DFT results

CdSnO3 (R32); r2SCAN; enthalpy of formation: -1.6 eV/atom
indium(I) iodide (P63/mmc); r2SCAN; ΔE (vs. Cmcm phase): 114.3 meV/atom
chalcopyrite magnesium silicon phosphide (I-42d); PBEsol; incompressibility: 75 GPa
In2GaAlO4 (P-31m); PBE; enthalpy of formation: -1.8 eV/atom
mercury thiogallate (P-42m); PET-OMAD-S+D3(BJ) (machine-learned potential); enthalpy of formation: -0.7 eV/atom
GeBi2Sb2S7 (P-3m1); rev-vdW-DF2; enthalpy of formation: -0.4 eV/atom
dinickel germanide (P63/mmc), 4.5 GPa; TPSS; N(E) within ~0.2 eV of E_F: 0.590 states/eV per atom
Ga4PNSb2 (I-4); PET-OMat-S (machine-learned potential); lowest ω_opt(Γ) (< 0 if imaginary): 84.90 cm-1
3C-SiC (F-43m), +2.4% shear strain between [001] and [110]; GW (G0W0@PBE); computed band-gap energy: 2.1 eV; vs measured: unstrained SiC (3C, F-43m): band gap = 2.39 eV
FeCoSi4 (R-3m), under uniaxial strain of +2.4% in the [1-100] direction, other dimensions fixed; PBE; N(E) within ~0.2 eV of E_F: 0.604 states/eV per atom
Hf3ZrO8 (P-1); SevenNet-l3i5 (machine-learned potential); cell volume per atom: 11 A^3/atom
CrSBr (Pmmn); HSE03; magnetic moment: 1.0 μ_B/atom; vs measured: saturation moment per atom = 0.9167 μB (orthorhombic layered van der Waals, single crystal, in a saturating field, magnetization)
AgAl (P63/mmc), at the lattice parameters of CoAl; PBEsol; computed band-gap energy: 0.0 eV
Ge3P4 (P31c); PBEsol (remark: without LO-TO splitting); highest optical phonon frequency at Γ: 389 cm-1
anti-K2NiF4-type Ca4Sb2O, ε_biax = +1.6% in the (001) plane; CHGNet 0.3.0 (machine-learned potential); E_strained − E_unstrained: 2.058 meV/atom; avg. in-plane stress (+ = tension): 0.986 GPa
LiCaP (P-62m), ε_biax = +2% in the (0001) plane; PBEsol; (0001) out-of-plane strain: -0.868 %